Calculated properties

Calculations on Au2HgGeS4 in Pmn21 with WC yield a theoretical band gap of 0.9 eV.

Calculations on C4 Ge4 La1 in P-6m2 with HSEsol yield a D(E) averaged from about 0.2 eV below to about 0.2 eV above E_F of 0.306 states/eV per atom.

When Ba1 O3 Zr1 (Pm-3m) is measured, the volume is 14.73 Å³/atom (diffraction). Calculations on Ba1 O3 Zr1 in I4/mcm with rigid-ion Morse (force field) (remark: doubtful) yield an average volume per atom of 15 Å³ per atom.

With WC, we obtain for Al2 Hf5 N3 in R-3m (remark: doubtful: it includes the strain energy of another functional's geometry) an enthalpy of formation of -1.5 eV atom⁻¹.

Calculations on Sr4Zr3O10 in I4/mmm (+2% uniaxial strain along [110], other dimensions held) with TASK yield a theoretical band gap of 4.4 eV.

With DFT (PBEsol), we obtain for Cd2 Te7 Zn5 in R3m a reciprocal of the direction-averaged inverse hole effective mass of 0.192 m₀.

Calculations on Bi1 Lu1 O6 Sr2 in C2/m (-1.6% biaxial strain parallel to (010)) with PBEsol+D3 yield a theoretical smallest valence-to-conduction band gap at the same k-point of 2.282 eV.

Calculations on Cl6 Ge1 Mn2 in C2/m (up-down-up-down spin configuration) with r2SCAN+rVV10 yield a max. atomic spin moment m_s of 4.440 Bohr magnetons and an energy relative to the ferromagnetically initialized state of -0.232 meV per Mn atom.